| crystal | symmetry | case | functional | remark | result | observed |
|---|---|---|---|---|---|---|
| trigonal chromium antimony trisulfide | #156 | sheet, 2-layer stack | rev-vdW-DF2 | doubtful | vacuum work function 5.23 eV | - |
| EuGe2-type calcium disilicide | #164 | (11-20) surface plane, 7.8 Å slab | PBE | - | average nearest-neighbor distance 2.652 angstrom; film thickness (nucleus to nucleus) 6.360 angstrom; shortest interatomic distance 2.327 angstrom | - |
| Be3ZnSTeSe2 | Cm | (010) surface, 3.8 Å film | HSE06@PBE | - | ionization potential 6.08 eV | - |
| InGaPSb | P3m1 | Hg substituting for In, 1 in 9 | PBEsol | - | lattice parameter a 4.163 angstrom; unit-cell parameter c 7.123 angstrom; ⟨d<sub>NN</sub>⟩ (dopant site, 4-fold coordination) 2.665 angstrom; per-atom volume change ΔV/V<sub>0</sub> -0.958 % | - |
| CsKPtCl3Br3 | R3m | (11-20) surface, 7.5 Å film | PBEsol | doubtful: it includes the strain energy of another functional's geometry | surface energy per unit area 0.10 J/m² | - |
| monoclinic Mo2 S2 Se4 W1 | #8 | sheet, 2-layer stack | PBE+D3(BJ) | doubtful | ionization potential 5.05 eV | - |
| trigonal C2 Ge1 Si2 Sn1 | #156 | (11-20) surface plane, 5.3 Å slab | PBE+D3 | - | vacuum work function 4.35 eV | - |
| cubic cesium hexafluorosilicate | #225 | Sb atom occupying a Si lattice site, 1/4 substitution | r2SCAN | doubtful | energy of substitution 6.41 eV | - |
| BN | P-6m2 | sheet, 4 layers | rev-vdW-DF2 | doubtful | ionization potential 6.04 eV | - |
| monoclinic S1 Se3 Sn2 | #6 | sheet, 2-layer stack | HSE06@PBE | - | computed E<sub>gap</sub> 1.30 eV | - |
| WZ aluminum arsenide | - | - | revPBE | - | cell volume per atom 23.9 Å³/atom | AlAs (F-43m): volume 22.67 Å³/atom (diffraction) |
| Sn4Ge2PbSi | Pm | - | PET-OMAD-S (machine-learned potential) | - | Sn<sub>2</sub>GeSi–Sn<sub>2</sub>GePb mixing energy (P3m1 endmembers as reference) -4.579 meV atom⁻¹ | - |
| galena (lead sulfide) | - | - | PET-MAD-S 1.6 (machine-learned potential) | - | cell volume per atom 26.8 Å³/atom | volume 25.98 Å³/atom (200 K, diffraction) |
| rhombohedral In3 Te4 | #166 | - | PBE+D3(BJ) | - | lattice parameter a 4.285 angstrom; unit-cell parameter c 39.91 angstrom | a = 4.27, c = 40.9 Å (hR7) |
| S5 Sc4 Se1 | - | neutral S vacancy (site 3 of 5) in a sheet, supercell size: 30 atoms, reference: pure elements | PBE | - | formation energy E<sub>f</sub> 2.44 eV | - |
| trigonal Al1 As1 In2 P2 | #156 | neutral In vacancy (next to 1 As and 3 P), 24-site supercell | PBEsol | doubtful | total spin moment per cell 0.003 μ_B; max. atomic spin moment m<sub>s</sub> 0.001 μ_B | - |
| hexagonal indium monotelluride | #187 | sheet, 2-layer stack | r2SCAN+D3(BJ) | - | harmonic average of the effective mass of holes over crystal directions 1.902 m_e | - |
| cubic Al4 Co1 Ru3 | #229 | - | PBE | - | bulk modulus B 197 GPa | - |
| tetragonal B2 Te5 | #87 | (100) surface plane, 8.0 Å slab | PET-OMAD-S (machine-learned potential) | - | surface energy per unit area 0.23 J/m² | - |
| In2GaAs3 | Imm2 | (100) surface, 8.5 Å film | PBEsol | - | electron affinity 3.95 eV | - |
| trigonal Cl2 Cu1 Na1 | #156 | (11-20) surface plane, 8.1 Å slab | PBE+D2 | doubtful: it includes the strain energy of another functional's geometry | surface energy per unit area 0.08 J/m² | - |
| monoclinic Ge5 Si7 | #8 | - | PET-OMat-S (machine-learned potential) | - | bulk modulus B 73 GPa | - |
| Cl6 Si1 Zn1 | - | sheet | r2SCAN | - | lattice parameter a 6.013 angstrom; average nearest-neighbor distance 2.252 angstrom; thickness between the outermost atoms 2.607 angstrom; Si–neighbour distance averaged over the 6 closest atoms 2.224 angstrom | - |
| Cu2GaAlO4 | P-3m1 | neutral Ga vacancy, 32-atom cell | AM05 | - | total spin moment per cell 3 μ_B; max. atomic spin moment m<sub>s</sub> 0.292 μ_B | - |
| monoclinic C5 Si4 Sn1 | #8 | N atom occupying a C lattice site (site 5 of 5), 1/15 substitution | PET-OMat-S (machine-learned potential) | - | energy of substitution -1.02 eV | - |
| Hf1 S5 Se1 Sn2 | - | sheet | PBEsol | doubtful | electron affinity 5.53 eV | - |
| rhombohedral B2 C1 Te1 | #160 | sheet, thickness 1 layer | rev-vdW-DF2 | - | average nearest-neighbor distance 1.794 angstrom; thickness between the outermost atoms 3.068 angstrom; lattice parameter a 3.070 angstrom | - |
| Li3Mg2 | C2/m | (001) surface, 8.9 Å film | PBEsol+D3(BJ) | doubtful: it includes the strain energy of another functional's geometry | surface energy per unit area 0.94 J/m² | - |
| monoclinic Al2 Ga1 In2 P5 | #8 | neutral interstitial Al, supercell size: 30 atoms, reference: pure elements | PBE | doubtful: it includes the strain energy of another functional's geometry | formation energy E<sub>f</sub> 3.52 eV | - |
| wurtzite GaAs | P63mc | (10-10) surface, 10.4 Å film | PBE | - | electron affinity 3.89 eV | GaAs (F-43m): electron affinity 4.07 eV (p-type) |
| orthorhombic Pb3 Se2 Te1 | #71 | neutral Te vacancy, 30-site supercell | PBE0@PBE | - | computed E<sub>LUMO</sub> − E<sub>HOMO</sub> 1.117 eV | - |
| trigonal Br6 Cd1 Cs2 Hg1 | #164 | - | PBEsol+D3 | doubtful: it includes the strain energy of another functional's geometry | CsCdBr<sub>3</sub>–CsHgBr<sub>3</sub> mixing energy (P63/mmc endmembers as reference) -0.396 meV atom⁻¹ | - |